DFT results

compound, space group, system, functional, remark, result, observed
Ga2AlAs2Sb, P3m1, "(11-20) surface, 4.2 Å film", PBE+D3(BJ), -, electron affinity (EA) 3.76 eV, -
Ag, -, "(001) film, approximately 8 Å thick", WC, -, computed E_g 0.00 eV, -
fcc Ni(001) surface, -, 8.7 Å slab, PBEsol, -, density of states within about 0.2 eV of the Fermi energy 1.674 states/eV per atom; spin polarisation of the electronic states near the Fermi level -80.86 %; highest spin magnetic moment among all atomic sites 0.788 μ_B, -
PbSb2O6-type SrSb2O6, P-31m, -, r2SCAN, -, average volume per atom 14.5 Å3/atom, "volume 14.35 Å³/atom (294 K, diffraction)"
Zr2GeSiO8, I-4, "neutral V_O (next to 1 Si), 24-atom supercell, elemental reference states", LDA, -, formation energy 6.36 eV, -
NiCoV2Si2, P-4m2, "neutral Co_i, 24-atom host supercell", PBE, doubtful, density of states within about 0.4 eV of the Fermi energy 0.825 states/eV per atom; spin polarisation of the electronic states near the Fermi level 19.41 %; total magnetic moment per cell 3.463 μ_B, -
ZnWO4, C2/c, "sheet, 2 layers", LDA, -, cleavage energy 0.44 J/m2, -
SnAsSe3, R-3, "sheet, 2-layer stack", rev-vdW-DF2, -, ionization potential 5.35 eV, -
WC-type MoN(11-20) surface, P-6m2, 7.2 Å slab, PBE, -, density of states within about 0.2 eV of the Fermi energy 0.684 states/eV per atom, -
ordered Ge1.5Si1.5N4, R3, "neutral N_i, 28-atom host supercell", HSE06@PBE, doubtful, computed largest energy gap near the Fermi level 1.969 eV, -
Pd2LaGdSb4, P4mm, -, PBE, -, net magnetization 0.86 μ_B/atom, -
TaNbTe8, P422, -, LDA, -, computed E_g 0.00 eV, -
ZnHgSSe(11-20) surface, P3m1, 6.1 Å slab, PBEsol, -, computed E_g 1.54 eV, -
Pb4CdSTe4, R3m, "(11-20) surface, 4.4 Å film", HSE06, -, computed E_g 1.86 eV, -
ScYB2O6, R-3, "neutral V_B, 40-atom host supercell", WC, -, computed largest energy gap near the Fermi level 3.648 eV; computed occupied-unoccupied gap 0.000 eV, -
InCsI2(10-10) surface, P-3m1, 4.5 Å slab, HSE06@PBE, -, computed E_g 3.01 eV, -
ZrO2(010) surface, Pca2_1, 15.2 Å slab, HSE06@PBE, -, computed minimum vertical band gap 5.276 eV, "bulk ZrO2 (monoclinic, P21/c): smallest direct gap 5.3 eV (electron energy loss spectroscopy)"
BiSbSe3, R3m, "sheet, 3-layer stack", PBE+D3(BJ), -, ⟨d_NN⟩ 2.863 Å; thickness t measured between outermost atomic centres 25.87 Å; mean spacing of neighbouring layers 9.461 Å, -
Ga2InN3(010) surface, Imm2, 20.0 Å slab, rev-vdW-DF2, -, ionization potential 6.06 eV, -
BaPbTi2O6, I4mm, -, PBE, -, static k value 37.3, -
Ti2ZrPb3O9, P4mm, -, PBE, -, lattice parameter along the a axis 3.924 Å; lattice constant c 14.00 Å, -
IrTiO4(010) surface, Cmmm, 6.4 Å slab, r2SCAN, -, density of states within about 0.2 eV of the Fermi energy 0.633 states/eV per atom, -
PtHg2GaPb2, R-3m, "Zn substituting for Ga, 1 in 4", MACE-MPA-0 (machine-learned potential), -, energy of substitution 0.02 eV, -
Zr8C3N5, P1, "neutral V_C (site 3 of 3), 32-atom host supercell", r2SCAN, -, density of states within about 0.4 eV of the Fermi energy 0.261 states/eV per atom, -